Simulation summary

At the LDA (VWN) level, O6Pb2RuTa (space group P4/mmm) shows a theoretical bandgap energy of 0.00 eV. At the DFT-PBEsol level, KNiGaF6 (space group P312) shows a magnetic moment of 0.22 Bohr magnetons per atom. At the r2SCAN+rVV10 level, As2PbS4 (space group R-3m) shows a volume of 21.8 Å3/atom. In experiments on As2PbS4 (Pnma), the volume is 23.16 Å³/atom (diffraction). According to evGW0@PBEsol, sodium octafluorotantalate (space group C2/c) (at 2 GPa) has a theoretical bandgap energy of 10.13 eV. According to TASK, GdCuOSe (space group P4/nmm) has a maximum local spin moment of 6.747 μB. According to r2SCAN+D3(BJ), AsFCl2 (space group Cm) (at 4 GPa) (remark: doubtful: it relaxed to a cell whose proportions differ from the given one's by over 8%) has an average electron effective mass of 0.77 mₑ. According to SevenNet-0 (machine-learned potential), AsCuEu (space group P-62m) has a volume of 20.3 Å3/atom. At the r2SCAN+rVV10 level, MoNbTe4 (space group Amm2) (-1.6% uniaxial strain along [100]) shows a maximum first-shell bond length around niobium of 2.803 angstrom and an average Poisson strain of 0.553 %. According to DFT-PBEsol, Br6OsRb (space group R-3m) (at 1 GPa) has a volume of 32.3 Å3/atom. At the HSE06@PBE level, cubic potassium zinc trifluoride (+2.4% biaxial strain in the (110) plane, other dimensions held) shows a theoretical bandgap energy of 6.10 eV. At the rev-vdW-DF2 level, O10Ra (space group P4/mmm) shows a formation energy of -0.44 eV/atom. At the PBEsol+DMFT level, Al2CoIr (space group P4/mmm) (+1% biaxial strain in the (001) plane) shows a largest lasting magnetic moment of any d shell in the paramagnetic regime of 0.235 μB, a largest instantaneous d-shell moment m_inst of 1.346 μB and an effective mass enhancement of 1.478. According to DFT-PBEsol, silver aluminium diselenide (space group P-4m2) (-1.5% biaxial strain in the (001) plane) has an onset energy of strong light absorption (abs. coeff. 10/μm) of 2.671 eV, a reflectance at 589 nm of 25.86 %, a real refractive index (589 nm) of 3.030, an extinction coefficient k at 589 nm of 0.329, a real refractive index (193 nm) of 2.142 and an extinction coefficient k at 193 nm of 2.128. Measurements on unstrained AgAlSe2 (chalcopyrite, I-42d) find a refractive index of 2.47. At the GFN1-xTB (tight binding) level, NiS4Zr2 (space group Cm) (-4.5% uniaxial strain along [010], other dimensions held) (remark: doubtful: it relaxed to a cell whose proportions differ from the given one's by over 8%) shows a strain energy of 12.05 meV atom⁻¹ and a uniaxial stress σ (positive in tension) of -4.294 GPa. At the DFT-PBEsol level, Pd6S (space group R-3m) (remark: without LO-TO splitting) shows a top zone-centre optical mode of 243 cm⁻¹. At the hybrid DFT (HSE06) level, CuP2Ta6 (space group P-62m) shows a theoretical bandgap energy of 0.00 eV. According to DFT (r2SCAN), BaCu2SnGe (space group I4mm) (-1.2% biaxial strain in the (001) plane) has a volume of 21.7 Å3/atom. According to DFT (r2SCAN), Rb4CuAu3O8 (space group Cm) (remark: doubtful: two programs disagree under PBEsol) has a theoretical bandgap energy of 0.99 eV. At the DFT (r2SCAN) level, In7P4Sb3 (space group R3m) shows a formation energy of -0.25 eV/atom. According to DFT (r2SCAN), HfSiO4 (space group I41/amd) (-0.5% uniaxial strain along [001]) (remark: doubtful: two programs disagree under PBEsol) has a reciprocal of the direction-averaged inverse hole effective mass of 2.352 mₑ. At the rev-vdW-DF2 level, BiNb2Te3 (space group P-3m1) (on the lattice of BiSb2Te3) (remark: doubtful: a control may not isolate what it is meant to, or may not be quite as described) shows a mean nearest-neighbour (NN) spacing of 2.847 angstrom and a Nb-site bond distance averaged over the first neighbor shell of 2.751 angstrom. According to TASK, SiIBr2 (space group C2/m) has a reciprocal of the direction-averaged inverse hole effective mass of 1.893 mₑ. According to DFT-PBEsol, Ag6SbNbS8 (space group P-4m2) has a theoretical minimum vertical band gap of 1.279 eV. At the DFT (r2SCAN) level, lead metastannate (space group Pm-3m) (on the lattice of PbTiO3) shows a reciprocal of the direction-averaged inverse hole effective mass of 0.664 mₑ.